At the PBEsol level, BaPtAuGe2 in I-4m2, tetragonal shows a lowest optical phonon at the zone centre (negative if imaginary) of -42.72 cm⁻¹.
According to HSE12, γ-GeSe has a calculated band gap of 0.3 eV. Experiment gives GeSe (P63mc) an optical gap of 0.5 eV (nanostructure, doped, 295 K, synchrotron FTIR absorbance).
At the PBEsol level, Mg3Zn3S2TeSe3 in Cm, monoclinic (remark: doubtful) shows a hole mass (harmonic mean over directions) of 0.554 m_e.
According to HSE06, NbVB4 in Pmmm, orthorhombic (1 + 1 superlattice) has a density of states within about 0.4 eV of the Fermi level of 0.309 states/eV per atom.